Calculations on Cu2O (Fd-3m, cubic) with r²SCAN yield a high-frequency dielectric constant of 3.21, a lattice contribution to the permittivity ε_latt of 0.11, a refraction index of 1.79, a birefringence of 0.000, a reflectivity below the band gap of 0.081 and an α_e of 7.44 Å³ per formula unit. Measurements on Cu2O (Pn-3m) find an electronic permittivity of 6.25. Measurements on Cu2O (cuprite, Pn-3m) find a refractive index of 2.848 (single crystal, at 589 nm).
With HSE, we obtain for TlPrTe2 (R-3m, rhombohedral) a high-frequency dielectric constant of 8.73, a refraction index of 2.96, a birefringence of 0.018, a reflectivity below the band gap of 0.244 and an α_e of 25.0 Å³ per formula unit.
Calculations on ZrF4 (P21/c) with r²SCAN yield a high-frequency dielectric constant of 2.71, a lattice contribution to the permittivity ε_latt of 7.57, a refraction index of 1.65, a birefringence of 0.036, a reflectivity below the band gap of 0.060 and an α_e of 5.21 Å³ per formula unit. Experimentally, ZrF4 (monoclinic, C2/c) has a refractive index of 1.59 (at 589 nm).
With r2SCAN and r2SCAN+rVV10, we obtain for GaSe (C2/m, monoclinic) a high-frequency dielectric constant of 6.93, a lattice contribution to the permittivity ε_latt of 2.49, a refraction index of 2.63, a birefringence of 0.344, a reflectivity below the band gap of 0.202 and an α_e of 7.82 Å³ per formula unit. Experiment gives GaSe (phase not stated) an electronic permittivity of 6.55, a refractive index of 3 (at 514 nm) and a size of the birefringence of 0.373 (single crystal, negative uniaxial).
Calculations on MgZn2O3 (Imm2, orthorhombic) with r²SCAN yield a high-frequency dielectric constant of 3.70, a lattice contribution to the permittivity ε_latt of 3.90, a refraction index of 1.92, a birefringence of 0.021, a reflectivity below the band gap of 0.100 and an α_e of 8.00 Å³ per formula unit.
Calculations on weberite-type Ho3TaO7 with HSE yield a high-frequency dielectric constant of 3.98, a refraction index of 1.99, a birefringence of 0.042, a reflectivity below the band gap of 0.110 and an α_e of 17.1 Å³ per formula unit.
Calculations on Pr3Si2O7Cl3 (P2_1, monoclinic) with r²SCAN yield a high-frequency dielectric constant of 3.57, a lattice contribution to the permittivity ε_latt of 8.96, a refraction index of 1.89, a birefringence of 0.034, a reflectivity below the band gap of 0.095 and an α_e of 26.5 Å³ per formula unit.
Calculations on CrSi2 (Fddd, orthorhombic) with r²SCAN yield a high-frequency dielectric constant of 29.7, a lattice contribution to the permittivity ε_latt of 32.6, a refraction index of 5.45, a birefringence of 1.207, a reflectivity below the band gap of 0.476 and an α_e of 7.50 Å³ per formula unit. Measurements on CrSi2 (P6222) find a refractive index of 2.458 (at 400 nm, polycrystalline film). Measurements on CrSi2 (P6422) find an electronic permittivity of 30 (optical reflectivity).
Calculations on chalcopyrite MgSiN2 (I-42d) with r²SCAN yield a high-frequency dielectric constant of 4.16, a lattice contribution to the permittivity ε_latt of 4.34, a refraction index of 2.04, a birefringence of 0.065, a reflectivity below the band gap of 0.117 and an α_e of 5.17 Å³ per formula unit.
With r²SCAN, we obtain for MgAlO(PO4) (P2_1/c, monoclinic) a high-frequency dielectric constant of 2.40, a lattice contribution to the permittivity ε_latt of 2.79, a refraction index of 1.55, a birefringence of 0.024, a reflectivity below the band gap of 0.046 and an α_e of 7.52 Å³ per formula unit.
Calculations on alpha-Ca3Al2N4 with r²SCAN yield a high-frequency dielectric constant of 5.11, a lattice contribution to the permittivity ε_latt of 10.3, a refraction index of 2.26, a birefringence of 0.053, a reflectivity below the band gap of 0.149 and an α_e of 16.8 Å³ per formula unit.
Calculations on Dy3NTe3 (P2_1/c, monoclinic) with r2SCAN and r2SCAN+rVV10 yield a high-frequency dielectric constant of 8.56, a lattice contribution to the permittivity ε_latt of 10.1, a refraction index of 2.93, a birefringence of 0.176, a reflectivity below the band gap of 0.241 and an α_e of 33.3 Å³ per formula unit.
With r2SCAN and r2SCAN+rVV10, we obtain for GaSiAsTe (P3m1, trigonal) a high-frequency dielectric constant of 9.67, a lattice contribution to the permittivity ε_latt of 1.06, a refraction index of 3.11, a birefringence of 0.451, a reflectivity below the band gap of 0.264 and an α_e of 18.7 Å³ per formula unit.
With r²SCAN, we obtain for Sr2SiS4 (P2_1/m, monoclinic) (remark: has imaginary modes) a high-frequency dielectric constant of 4.37, a refraction index of 2.09, a birefringence of 0.013, a reflectivity below the band gap of 0.125, an α_e of 21.8 Å³ per formula unit and a largest ω_LO among the polar modes of 573 cm-1.
Calculations on Tm2S3 (Ia-3) with r²SCAN yield a high-frequency dielectric constant of 5.46, a lattice contribution to the permittivity ε_latt of 6.79, a refraction index of 2.34, a birefringence of 0.000, a reflectivity below the band gap of 0.160 and an α_e of 17.4 Å³ per formula unit.
With r2SCAN+rVV10 and PBEsol+U, we obtain for Mg5MnSb4 (P3m1, trigonal) a high-frequency dielectric constant of 14.7, a lattice contribution to the permittivity ε_latt of 12.4, a refraction index of 3.83, a birefringence of 0.261, a reflectivity below the band gap of 0.343 and an α_e of 49.8 Å³ per formula unit.